1. TiAuZn [P63/mmc]: DFT (r2SCAN) density 10.68 g/cc, avg. NN distance r_NN 2.649 Å, unit cell dimension a 4.514 Å, lattice constant c 5.469 Å, average distance from the Au site to its 14 nearest neighbors 3.020 Å
2. Sc3AlN4 [C2/m], +1.5% biaxial strain in the (001) plane, other dimensions held: DFT (LDA) calculated E_g^dir 1.177 eV
3. MnS2 [R-3m]: optB86b-vdW calculated VBM–CBM gap 0.00 eV; vs experimental value: MnS2 (Pa-3): band gap = 2.0 eV (approximate value quoted from Zhou et al.)
4. SOCl2 [P21/m], under an applied pressure of 2 GPa: HSE06+D3(BJ) calculated VBM–CBM gap 4.37 eV
5. Mg3Sc3Pt2 [P-62m]: MS-PBEl formation enthalpy -0.70 eV atom⁻¹
6. Co2CrS4 [P-42m]: r2SCAN+rVV10 (remark: doubtful) net magnetization 0.51 Bohr magnetons per atom
7. La4Pd3PtBi4 [P-43m]: hybrid DFT (HSE06) (remark: doubtful: the gap is so narrow that the bands may be inverted) average electron effective mass 0.12 m0
8. PbCl2-type CaF2: LAK calculated VBM–CBM gap 8.47 eV; vs experimental value: CaF2 (Fm-3m): band gap = 12.0 eV (298 K)
9. Cd2Hg2SeS2Te [Pm]: DFT (r2SCAN) formation enthalpy -0.47 eV atom⁻¹
10. IrAl3 [P2/c], using the AgAl3 cell parameters: LAK DOS within ~0.2 eV of E_F 0.379 states/eV per atom
11. TaN [P-62m]: OFR2 DOS within ~0.4 eV of E_F 0.115 states/eV per atom
12. Ca2HgO3 [R-3m]: hybrid DFT (HSE06) calculated VBM–CBM gap 3.51 eV
13. BaHfN2 [P4/nmm]: PET-MAD-S 1.6 (machine-learned potential) formation enthalpy -1.62 eV atom⁻¹
14. In2Ga2AsSb3 [Pmm2]: SG4 B_0 50 GPa
15. ZnHfN2 [P3m1], under an applied pressure of 5 GPa: B1WC calculated E_g^dir 3.876 eV
16. AgCd2GaTe4 [I-42m]: DFT (LDA) (remark: doubtful: it includes the strain energy of another functional's geometry) formation enthalpy -0.26 eV atom⁻¹
17. YBiO3 [R-3], under an applied pressure of 2 GPa: r2SCANh calculated VBM–CBM gap 3.74 eV; vs experimental value: YBiO3 (defective fluorite-type cubic, Fm-3m): smallest direct gap = 3.6 eV (film, spectroscopic ellipsometry and optical transmission)
18. LaSnSbSe6 [P312]: MACE-MPA-0 (machine-learned potential) B_0 47 GPa
19. HfTaIr4Zn2 [P4/mmm]: PET-OMat-S (machine-learned potential) atomic volume 15.5 Å3/atom
20. PdCuZn2 [P4/mmm]: DFT-PBEsol frequency of the lowest Γ-point optical mode (negative values denote imaginary frequencies) 119.8 1/cm
21. InBiO4 [C2/c]: DFT-PBEsol frequency of the lowest Γ-point optical mode (negative values denote imaginary frequencies) 86.13 1/cm
22. ordered CaBr0.5Cl3.5 [P1]: r2SCAN+D4 direction-averaged optical dielectric constant 3.640, direction-averaged n(0) 1.908
23. rock-salt CsF [Fm-3m], +0.8% uniaxial strain along [001]: GW (G0W0 from PBE) calculated E_g^dir 8.580 eV
24. Cu2InGaSe4 [I-4]: DFT-PBEsol unit cell dimension a 5.668 Å, lattice constant c 11.37 Å, density 5.708 g/cc, avg. NN distance r_NN 2.423 Å
25. antiperovskite Sr3PbO [Pm-3m], (110) biaxial strain, ε = +2%: r2SCAN+rVV10 atomic volume 28.0 Å3/atom; vs experimental value: unstrained Sr3PbO (Pm-3m): volume = 27.32 Å³/atom (diffraction)
26. ordered ZnS0.5Te0.5 [P3m1]: DFT-PBEsol second-order elastic constant C33 122.5 GPa, second-order elastic constant C44 21.65 GPa, VRH Poisson's ratio 0.305, isotropic aggregate V_P 4.321 km s⁻¹, transverse sound velocity v_t of the polycrystalline aggregate 2.287 km s⁻¹, Debye temperature from elastic wave velocities 265.9 K
27. Mg5ZnTe6 [P31m]: TASK average electron effective mass 0.42 m0
28. Sc2TiAlN [P4/mmm]: DFT-PBEsol ρ_0λ within the basal plane 12.86 10⁻¹⁶ Ω m², ρλ figure of merit for c-axis transport 13.90 10⁻¹⁶ Ω m², VRH Poisson's ratio 0.211, isotropic aggregate V_P 8.231 km s⁻¹, transverse sound velocity v_t of the polycrystalline aggregate 4.979 km s⁻¹, Debye temperature from elastic wave velocities 655.8 K
29. ordered Ba0.25Ca0.75O [P63/mmc]: DFT-PBEsol (remark: doubtful: two programs disagree under PBEsol) formation energy referenced to the P63/mmc phases of BaO and CaO 141.0 meV/atom
30. Ba4Ag [Pm-3m]: DFT-PBEsol (remark: doubtful) electron-phonon mass enhancement parameter λ 0.174, electron mean free path λ (300 K) 7.867 nm
31. TaNbWRu [P4mm]: SevenNet-0 (machine-learned potential) (remark: without LO-TO splitting) highest-frequency Γ mode without LO–TO splitting 187 1/cm
32. Hf3VN [Pm-3m]: MVS calculated VBM–CBM gap 0.00 eV